First-principles data

HSE06 predicts that Na₂BeSnS₄ (I4̄2m) has a theoretical least direct gap of 3.47 eV.
r2SCAN+D4 predicts that (H₃O)H₃SCl₂ (Pm) has a theoretical least direct gap of 5.55 eV.
HSE06 predicts that Hg₃S₂Cl₂ (C2/m) has a theoretical least direct gap of 3.26 eV. In the lab, Hg3S2Cl2 (Pm-3n) shows a band gap of 2.56 eV (powder, 295 K, diffuse reflectance).
r2SCANh gives BN (F4̄3m) a theoretical least direct gap of 10.50 eV and a density of 3.53 g/cm³. In the lab, it shows a density of 3.45 g/cm³ (zincblende, experimental, not X-ray). In the lab, BN (hexagonal layered, P63/mmc) shows a smallest direct gap of 6.36 eV (film, 300 K, photocurrent excitation spectroscopy).
HSE06 gives CsI (P6̄m2) a theoretical least direct gap of 4.59 eV, a density of 3.64 g/cm³ and an energy above competing phases of 34 meV/atom. In experiments on CsI (B2 (CsCl-type), Pm-3m), the band gap is 6.3 eV. In experiments on CsI (CsCl type, Pm-3m), the density is 4.51 g/cm³.
r2SCAN+U+rVV10 predicts that FeSn2F7 (Cmcm) has a theoretical least direct gap of 1.91 eV.
HSE06 gives Li₇Lu₇Cd₂O₁₆ (Cm) a theoretical least direct gap of 4.59 eV and a density of 7.50 g/cm³.
HSE06 gives ordered Ba₀.₅Ca₀.₅HfO₃ (Pmc2₁) a theoretical least direct gap of 5.70 eV.
HSE06 gives AgTaWO₆ (R3) a theoretical least direct gap of 3.21 eV.
HSE06 gives SrCu₂SiSe₄ (Ama2) a theoretical least direct gap of 2.56 eV, a density of 4.68 g/cm³ and an energy above competing phases of 83 meV/atom.
HSE06 gives ordered IrSBr₀.₅Cl₀.₅ (Pmm2) a theoretical least direct gap of 1.17 eV.
HSE06 predicts that CaBiO2Cl (P21/m) has a theoretical least direct gap of 4.60 eV.